Calculated properties

ordered W0.5Mo0.5Si0.5Ge1.5 [Cm, #8] (+1% uniaxial deformation along [100], cell otherwise fixed) was studied in DFT-r2SCAN, where its average nearest-neighbor distance equals 2.644 Å, its shortest Ge–X distance (X in the first shell) equals 2.625 Å and its longest center-to-vertex distance in the Ge coordination polyhedron equals 2.770 Å.

Al3P2N [P-4m2, #115] was studied in DFT-PBEsol, where its Debye temperature (elastic) equals 615.0 K.

Within HSE12s, CuSn2GaO4 [C2/m, #12] (+3% uniaxial deformation along [001], cell otherwise fixed) is found to have a calculated band-gap energy of 2.08 eV.

Within PBE0, Fr2MoCuI6 [Fm-3m, #225] (at 1.5 GPa) (remark: not the ground state) is found to have a mean atomic volume of 36.5 Å3/atom.

CdBeSSe [P3m1, #156] was studied in PET-OMat-S (machine-learned potential), where its lowest optical phonon frequency at Γ (imaginary shown as negative) equals 21.21 1/cm.

Within vdW-DF-cx, Hf2Mn3Fe [R-3m, #166] (+2% uniaxial deformation along [0001], cell otherwise fixed) is found to have a total magnetic moment per atom of 0.49 Bohr magnetons per atom.

Within DFT-PBEsol, LaIn2Al2 [I4/mmm, #139] is found to have a mean atomic volume of 23.7 Å3/atom.

rutile-type iridium oxide (-1.5% strain applied along the [001] axis) was studied in optB88-vdW, where its mean atomic volume equals 10.9 Å3/atom. In experiments on unstrained IrO2 (P42/mnm), the volume is 10.68 Å³/atom (diffraction).

Within DFT-r2SCAN, W2RhCo [I4/mmm, #139] is found to have a phonon-limited in-plane resistivity ρab at 300 K of 7.593 micro-ohm cm, a c-axis ρe-ph at 300 K of 7.823 micro-ohm cm, a λe-ph of 0.308 and an electron MFP at 300 K of 11.96 nm.

SrCa2Bi2 [P-3m1] was studied in DFT-r2SCAN (remark: doubtful), where its electron band mass equals 0.14 mₑ.

Within DFT-PBEsol, L12 trinickel silicide (-1% strain applied along the [110] axis) is found to have a calculated band-gap energy of 0.00 eV. Experiment gives unstrained Ni3Si (Pm-3m) a band gap of 0 eV (metallic, no gap).

Within DFT-PBEsol, SrCaNI [P-3m1, #164] is found to have an electron band mass of 0.67 mₑ.

Within DFT-PBEsol, RbCrS2 [R3m] (+2% biaxial strain in the (10-10) plane) is found to have a max. atomic spin moment ms of 2.856 μ_B, a strain energy of 6.087 meV atom⁻¹ and a mean in-plane stress σ∥ (positive = tensile) of 2.288 GPa.

Within SevenNet-l3i5 (machine-learned potential), Hf2Ta2CN3 [P3m1, #156] (remark: without LO-TO splitting) is found to have a highest-frequency Γ mode without LO–TO splitting of 755 1/cm.

Si3Ni2 [Immm, #71] (cell parameters taken from Al3Ni2) was studied in DFT-r2SCAN, where its average nearest-neighbor distance equals 2.389 Å and its d_avg (Si site to first-shell neighbours) equals 2.654 Å.

Within PET-OMAD-S (machine-learned potential), β-TiCu3 is found to have a lowest optical phonon frequency at Γ (imaginary shown as negative) of 112.8 1/cm.

Hg3SSe2 [I-4m2, #119] was studied in DFT-r2SCAN, where its formation enthalpy equals -0.24 eV per atom.

Within SevenNet-l3i5 (machine-learned potential), Y2SnN [R-3m, #166] is found to have an elastic stiffness coefficient c44 of 49.32 GPa, a Voigt-Reuss-Hill Poisson ratio ν_VRH of 0.320, a speed of sound (longitudinal, polycrystalline) of 5.107 km s⁻¹, a vt (polycrystal) of 2.630 km s⁻¹ and a Debye temperature (elastic) of 318.3 K.

HfPt2Si2 [I4/mmm, #139] (cell parameters taken from HfNi2Si2) was studied in optB88-vdW, where its density of states N(E) averaged over approximately EF ± 0.2 eV equals 0.521 states/eV per atom.

BeZnTe2 [P-4m2] (+1.5% uniaxial strain along [001]) was studied in mTASK, where its calculated minimum direct band gap equals 3.434 eV.

Within SevenNet-l3i5 (machine-learned potential), Au2CdSnSe4 [I-42m, #121] is found to have a mean atomic volume of 29.2 Å3/atom.

Within DFT (LDA), Hf2CuIn [P4/mmm, #123] is found to have a formation enthalpy of -0.18 eV per atom.

ordered In2S0.5Se0.5 [C2/m, #12] was studied in DFT-r2SCAN, where its shortest Se–X distance (X in the first shell) equals 2.924 Å and its longest center-to-vertex distance in the Se coordination polyhedron equals 2.946 Å.

PtAg3 [Pm-3m, #221] ((111) in-plane biaxial strain of +1%) was studied in DFT-PBEsol, where its calculated band-gap energy equals 0.00 eV.

Rb2TeBr4I2 [I4/m, #87] was studied in SOGGA11, where its calculated minimum direct band gap equals 2.398 eV.

In4NP2As [R3m, #160] (at 6 GPa) was studied in SCAN, where its density of states N(E) averaged over approximately EF ± 0.2 eV equals 0.066 states/eV per atom.

Within r2SCAN+D3(BJ), CsRbNa2S2 [P4mm] is found to have an electron band mass of 0.30 mₑ.

Within SCAN, Ag2InGaGeO6 [C2] is found to have a formation enthalpy of -1.41 eV per atom.

Within AM05, Mn4Co4BiSb3 [P-43m, #215] (remark: doubtful: it includes the strain energy of another functional's geometry) is found to have a formation enthalpy of 0.00 eV per atom.

Within MACE-MPA-0 (machine-learned potential), Na2AcBiSe4 [P2/m, #10] is found to have a formation enthalpy of -1.24 eV per atom.

Within DFT (LDA), LaYNi8Ge2 [Immm, #71] (remark: doubtful: it includes the strain energy of another functional's geometry) is found to have a formation enthalpy of -0.46 eV per atom.

Within r2SCAN+D3(BJ), 3R-indium monoselenide (-1.5% strain applied along the [1-100] axis) is found to have a strain energy of 1.284 meV atom⁻¹ and a uniaxial stress σ (positive in tension) of -0.905 GPa.